When monoclinic Cr3W6Ta2 (C2/m) is calculated with DFT (PBEsol), the electronic density of states near the Fermi level (within about 0.4 eV) is 0.606 states/eV per atom, the Hill-averaged shear modulus GH is 120.5 GPa, the Hill Young's modulus EH is 316.1 GPa, the VRH Poisson's ratio is 0.312, the polycrystalline P-wave velocity is 5.182 km/s and the polycrystalline transverse sound velocity is 2.711 km/s. When monoclinic C6H14N8NiO2 (P21/c) (at 4 GPa) is calculated with r²SCAN+rVV10 (remark: doubtful), the hole eff. mass (directional harmonic avg.) is 3.720 mₑ. We ran r2SCAN meta-GGA on monoclinic SrGeSb2O8 (C2/m) and found that its atomic volume is 14.3 Å³/atom. We ran HSE06 hybrid DFT on monoclinic SrBa2YTe4 (P2/m) and found that its θD from elastic constants is 203.3 K. We ran DFT (PBEsol) on MnCoNi2 (Pmmm) and found that its ΔHf is 0.00 eV atom⁻¹. We ran r2SCAN meta-GGA on La3LuBiSb3 (Amm2) (+0.75% biaxial strain in the (001) plane) and found that its atomic volume is 34.2 Å³/atom. We ran r2SCAN meta-GGA on cubic CuInSn (F-43m) (+2% uniaxial deformation along [100], cell otherwise fixed) and found that its mean nearest-neighbor separation is 2.758 Å, its shortest bond length from Cu to its first coordination sphere is 2.757 Å and its distance from Cu to its farthest first-shell neighbor is 2.785 Å. We ran MGGAC on moganite (SiO2) (C2/c) (uniaxially strained by -1.5% along [100]) and found that its calculated direct band gap is 7.340 eV. Measurements on unstrained SiO2 (P42/mnm) find an optical gap of 8.75 eV (single crystal, 290 K, optical absorption threshold). We ran SevenNet-l3i5 (machine-learned potential) on c-Zr3N4 and found that its ΔHf is -1.48 eV atom⁻¹. We ran DFT-LDA on tetragonal PdCu2Al3 (P4/mmm) ((001)-plane biaxial strain: +1.6%, cell clamped out of plane) and found that its electronic density of states near the Fermi level (within about 0.2 eV) is 0.260 states/eV per atom. We ran mBEEF on Ta5Mn4Co (P4/mmm) (at 16 GPa) and found that its calculated VBM–CBM gap is 0.00 eV. When tetragonal Ca4Cu8SnGeAs6 (I-42m) is calculated with DFT (PBEsol), the electronic density of states near the Fermi level (within about 0.4 eV) is 0.269 states/eV per atom. We ran DFT (PBEsol) on cubic LiMgCoPb (F-43m) and found that its elastic stiffness c12 is 58.97 GPa, its elastic stiffness c44 is 63.78 GPa, its VRH Poisson's ratio is 0.257, its polycrystalline P-wave velocity is 4.144 km/s, its polycrystalline transverse sound velocity is 2.369 km/s and its θD from elastic constants is 312.2 K. We ran PET-OMAD-S (machine-learned potential) on PbGe3 (R3m) and found that its ΔHf is 0.19 eV atom⁻¹. We ran mBEEF on orthorhombic Sn3Si6C (Imm2) (ε_biax = +0.5% in the (001) plane) (remark: doubtful: the k-mesh, or the interpolation on it, may be too coarse) and found that its electronic density of states near the Fermi level (within about 0.2 eV) is 0.134 states/eV per atom. When monoclinic CuPS3 (C2/m) (43% unlike-species pairs, C2/m ordering) is calculated with BEEF-vdW, the calculated VBM–CBM gap is 0.00 eV. When CuPS3 (P42/mnm) is measured, the band gap is 2.2 eV (298 K, UV-vis diffuse reflectance).